MACE-MPA-0 (machine-learned potential) run on In2GaAs2Sb (P-3m1) (remark: without LO-TO splitting) finished: highest-frequency Γ mode without LO–TO splitting = 124 cm⁻¹
r2SCAN+rVV10 run on CaPb3I8, free-standing 2D crystal, +1.5% biaxial strain in its plane (remark: without LO-TO splitting) finished: highest-frequency Γ mode without LO–TO splitting = 174 cm⁻¹
SevenNet-l3i5 (machine-learned potential) run on LuTeF (R-3m) (remark: without LO-TO splitting) finished: highest-frequency Γ mode without LO–TO splitting = 418 cm⁻¹
vdW-DF-cx run on argutite (germanium oxide) (remark: without LO-TO splitting) finished: highest-frequency Γ mode without LO–TO splitting = 806 cm⁻¹ [lab value: highest zone-centre phonon = 870 cm⁻¹ (rutile, B2g Raman)]
PBE run on Mg2SSe (P-4m2), +3.6% biaxial strain in the (001) plane (remark: without LO-TO splitting) finished: highest-frequency Γ mode without LO–TO splitting = 303 cm⁻¹
MACE-MPA-0 (machine-learned potential) run on HfNbTiO6 (P3m1) (remark: without LO-TO splitting) finished: highest-frequency Γ mode without LO–TO splitting = 557 cm⁻¹
MACE-MPA-0 (machine-learned potential) run on Nb7NiSi8 (Pm) (remark: without LO-TO splitting) finished: highest-frequency Γ mode without LO–TO splitting = 406 cm⁻¹
MACE-MPA-0+D3(BJ) (machine-learned potential) run on PbSiAs2 (R3m), +1.5% biaxial strain in the (0001) plane, other dimensions held (remark: without LO-TO splitting) finished: highest-frequency Γ mode without LO–TO splitting = 373 cm⁻¹
PET-OMat-S (machine-learned potential) run on W2Ga3 (P4/m) (remark: without LO-TO splitting) finished: highest-frequency Γ mode without LO–TO splitting = 261 cm⁻¹
rSCAN run on InBP2 (P-4m2) (remark: without LO-TO splitting) finished: highest-frequency Γ mode without LO–TO splitting = 646 cm⁻¹
r2SCAN run on CdZn7S8 (P3m1) (remark: without LO-TO splitting) finished: highest-frequency Γ mode without LO–TO splitting = 348 cm⁻¹
SevenNet-0 (machine-learned potential) run on epsilon-iron monosilicide (P2_13), -3% uniaxial strain along [001] (remark: without LO-TO splitting) finished: highest-frequency Γ mode without LO–TO splitting = 414 cm⁻¹ [lab value: unstrained FeSi (cubic B20, P213): highest zone-centre phonon = 454 cm⁻¹ (single crystal, 4 K, far-infrared reflectivity)]
RPBE run on Sn2GeSi (R3m) (remark: without LO-TO splitting) finished: highest-frequency Γ mode without LO–TO splitting = 318 cm⁻¹
r2SCAN run on Hf3ZrO8 (P-42m), -3% uniaxial strain along [001] (remark: without LO-TO splitting) finished: highest-frequency Γ mode without LO–TO splitting = 726 cm⁻¹
SevenNet-0 (machine-learned potential) run on MgZnIn4O8 (F-43m) (remark: without LO-TO splitting) finished: highest-frequency Γ mode without LO–TO splitting = 560 cm⁻¹
MACE-MPA-0 (machine-learned potential) run on NaLiTa2O6 (R3) (remark: without LO-TO splitting) finished: highest-frequency Γ mode without LO–TO splitting = 917 cm⁻¹